Mn2Fe2CoNi3 (P4mm) (+1.5% biaxial strain in the (001) plane) was studied in GGA-PBEsol, where its atomic volume equals 10.6 Å³ per atom. Cs3LuBr6 (Fm-3m) was studied in r²SCAN, where its atomic volume equals 45.6 Å³ per atom. Within GGA-PBE, C7Si5 (P3m1) is found to have an atomic volume of 10.1 Å³ per atom. Within GFN1-xTB (tight binding), CoNiSi2 (P4/mmm) (biaxially strained by -1.2% in the (100) plane) is found to have an atomic volume of 11.7 Å³ per atom. SnSiSe4 (C2) (-4.5% biaxial strain in the (010) plane) was studied in PET-MAD-S 1.6 (machine-learned potential), where its atomic volume equals 29.4 Å³ per atom. Within GGA-PBE, InGa3N3As (P3m1) is found to have an atomic volume of 15.5 Å³ per atom. Within rev-vdW-DF2, NbWTe4 (P-6m2) (biaxially strained by +2% in the (0001) plane) is found to have an atomic volume of 26.7 Å³ per atom. KTaS3 (R3m) (pressure: 6 GPa) was studied in GGA-PBEsol, where its atomic volume equals 21.0 Å³ per atom. Within GGA-PBEsol, W2N (P-3m1) is found to have an atomic volume of 12.0 Å³ per atom. Within MACE-MPA-0 (machine-learned potential), Y3TaO7 (C2221) (biaxially strained by -1.5% in the (001) plane) is found to have an atomic volume of 13.4 Å³ per atom. Experiment gives unstrained Y3TaO7 (C2221) a volume of 13.17 Å³/atom (diffraction). Zn2Si2Se3Te3 (Cm) was studied in LDA, where its atomic volume equals 23.7 Å³ per atom. Within GGA-PBEsol, Co4HfZrSi4 (C2/m) is found to have an atomic volume of 13.1 Å³ per atom.